Pt3Al (Pm-3m), +1.6% biaxial strain in the (110) plane | SevenNet-0 (machine-learned potential) | mean atomic volume: 15 Å^3/atom
monoclinic Ba2CaMgCd2P2As2 (Cm) | r²SCAN | mean atomic volume: 26 Å^3/atom
tetragonal BaAu4Bi4 (I4/m) | PET-OMat-S (machine-learned potential) | mean atomic volume: 30 Å^3/atom
monoclinic Zr3Ta5Si8 (Pm) | r²SCAN | mean atomic volume: 16 Å^3/atom
monoclinic PbHg5Se6 (C2/m) | GGA-PBEsol | mean atomic volume: 24 Å^3/atom
MnCrSi2 (P21) | r²SCAN | mean atomic volume: 12 Å^3/atom
monoclinic Ag5BiO5 (C2/m), under biaxial strain of +0.8% in the (001) plane | r²SCAN | mean atomic volume: 15 Å^3/atom
rhombohedral InNi4Ga3 (R-3m), uniaxially strained by +3% along [11-20] | PET-OMat-S (machine-learned potential) | mean atomic volume: 13 Å^3/atom
PdAgGa2 (P4/mmm) | r2SCAN+SOC | mean atomic volume: 16 Å^3/atom
hexagonal PtAl3 (P6_3/mmc) | HSE | mean atomic volume: 16 Å^3/atom
wurtzite HgS | r²SCAN | mean atomic volume: 26 Å^3/atom; vs lab value: HgS (F-43m): volume = 25.05 Å³/atom (diffraction)
tetragonal CdHfF6 (P4/mmm), under biaxial strain of -2.25% in the (001) plane | LDA | mean atomic volume: 18 Å^3/atom
orthorhombic RhPd3 (Cmmm) | PET-OMat-S (machine-learned potential) | mean atomic volume: 15 Å^3/atom
Pb2CdSeO6 (Fm-3m) | GGA-PBEsol | mean atomic volume: 13 Å^3/atom
Mo16AgAu (C2/m), -0.8% uniaxial strain along [100] | PET-MAD-S 1.6 (machine-learned potential) | mean atomic volume: 16 Å^3/atom
rhombohedral HfAlS2 (R-3m) | MS1 | mean atomic volume: 21 Å^3/atom
TaW3S5Te3 (P3m1) | rev-vdW-DF2 | mean atomic volume: 21 Å^3/atom
monoclinic ZrGe2Si3N8 (Pm) | GGA-PBEsol | mean atomic volume: 12 Å^3/atom
CsCl-type RhIn, uniaxially strained by +0.5% along [111] | MS-B86bl | mean atomic volume: 16 Å^3/atom; vs lab value: unstrained RhIn (Pm-3m): volume = 16.32 Å³/atom (diffraction)
cubic Na2O (Fd-3m) | r2SCAN+D3(BJ)-ATM | mean atomic volume: 40 Å^3/atom; vs lab value: Na2O (Fm-3m): volume = 14.25 Å³/atom (diffraction)
monoclinic Rh3Co4Ru (Cm) | GGA-PBEsol | mean atomic volume: 12 Å^3/atom
trigonal HfCSi2O8 (P3) | r²SCAN | mean atomic volume: 15 Å^3/atom
Al3Te2Se2 (C2/m) | HSE | mean atomic volume: 23 Å^3/atom
monoclinic Zn2Ge3O8 (C2/m) | OFR2 | mean atomic volume: 10 Å^3/atom; vs lab value: Zn2Ge3O8 (P4332): volume = 10.65 Å³/atom (diffraction)